With r2SCAN, we obtain for HfN6 in P63/m a computed bandgap energy of 0.00 eV.

Calculations on P₄O₆S₄ in R3c with HSE06 yield a computed bandgap energy of 5.55 eV.

Calculations on Rb2ZnTiO4 in C2221 with HSE06 yield a computed bandgap energy of 5.21 eV.

With HSE06, we obtain for K₃SbO₃ in P2₁3 a computed bandgap energy of 4.42 eV.

Calculations on NaNbBr₃Cl₅ in P1 with optB86b-vdW yield a computed bandgap energy of 1.26 eV.

With r2SCAN, we obtain for lanthanum nickel germanide (La₂NiGe) in Amm2 a computed bandgap energy of 0.00 eV.

With HSE06, we obtain for UO3 in P63/mmc a computed bandgap energy of 3.18 eV. Measurements on UO3 (phase not stated) find a band gap of 2.3 eV.

Calculations on chalcopyrite CuBS₂ with HSE06 yield a computed bandgap energy of 2.75 eV. Experiment gives it an optical gap of 3.61 eV (at an unstated temperature, by diffuse reflectance, on a powder).

With HSE06, we obtain for TlBO₃ in R3̄c a computed bandgap energy of 2.22 eV.

Calculations on Bi₂GeTe₄ in R3̄m with rev-vdW-DF2 yield a computed bandgap energy of 0.67 eV. As measured, it has a band gap of 0.19 eV (trigonal).

Calculations on rubidium lead tin oxide (Rb₂PbSnO₃) in R3m with r2SCAN yield a computed bandgap energy of 1.60 eV.

Calculations on KSnAsS in P3m1 with HSE06 yield a computed bandgap energy of 0.83 eV.

Calculations on chalcopyrite AgGaS2 in I-42d with HSE06 yield a computed bandgap energy of 2.25 eV. In the lab, it shows a band gap of 2.73 eV (chalcopyrite, 300 K).

Calculations on rubidium thallium fluoride (Rb₃TlF₆) in P2₁/c with HSE06 yield a computed bandgap energy of 5.74 eV.

Calculations on K2TeS2 in Cmc21 with an optimally tuned hybrid with spin-orbit coupling yield a computed bandgap energy of 2.20 eV.

With optB86b-vdW, we obtain for potassium tantalum telluride (KTa₃Te₆) in R3̄ a computed bandgap energy of 0.00 eV.

Calculations on CaGeAsBr₃ in P3m1 with HSE06 yield a computed bandgap energy of 1.79 eV.

With r²SCAN+rVV10, we obtain for Lu3Al5C6 in P31m a computed bandgap energy of 0.78 eV.

Calculations on scandium iron phosphide (ScFeP) in Pnma with r2SCAN yield a computed bandgap energy of 0.00 eV.

Calculations on lithium beryllium antimonide (LiBeSb) in P6₃mc with HSE06 yield a computed bandgap energy of 1.28 eV.

Calculations on vanadium oxide (V₂O₅) in Pmna with HSE06 yield a computed bandgap energy of 2.87 eV. When V2O5 (Pmmn) is measured, the band gap is 2.23 eV.

Calculations on rhombohedral perovskite RbGeBr₃ with HSE06 yield a computed bandgap energy of 1.83 eV. Measurements on RbGeBr3 (perovskite) find a band gap of 2.74 eV.

With r2SCAN, we obtain for GaBr₂O₄(ClO₂) in P2₁ a computed bandgap energy of 2.71 eV.

With r²SCAN+rVV10, we obtain for BaCaPCl in R3m a computed bandgap energy of 1.52 eV.

With HSE06, we obtain for zhangpeishanite (BaClF) a computed bandgap energy of 6.83 eV.

With HSE06, we obtain for HT-CuCN a computed bandgap energy of 3.83 eV.

Calculations on CaMg₂TeBr₄ in P3̄m1 with r²SCAN+D3 yield a computed bandgap energy of 2.18 eV.

Calculations on BaSi₂B₂O₈ in P321 with HSE06 yield a computed bandgap energy of 7.20 eV.

Calculations on yttrium silver telluride (YAgTe₂) in R3̄m with r²SCAN+rVV10 yield a computed bandgap energy of 1.11 eV.

Calculations on antiferroelectric KCN with HSE06 yield a computed bandgap energy of 6.89 eV.

With r2SCAN, we obtain for calcium mercury carbide (Ca₃HgC₂) in P4/mmm a computed bandgap energy of 0.00 eV.

With HSE06, we obtain for antifluorite Li₂Te a computed bandgap energy of 3.18 eV.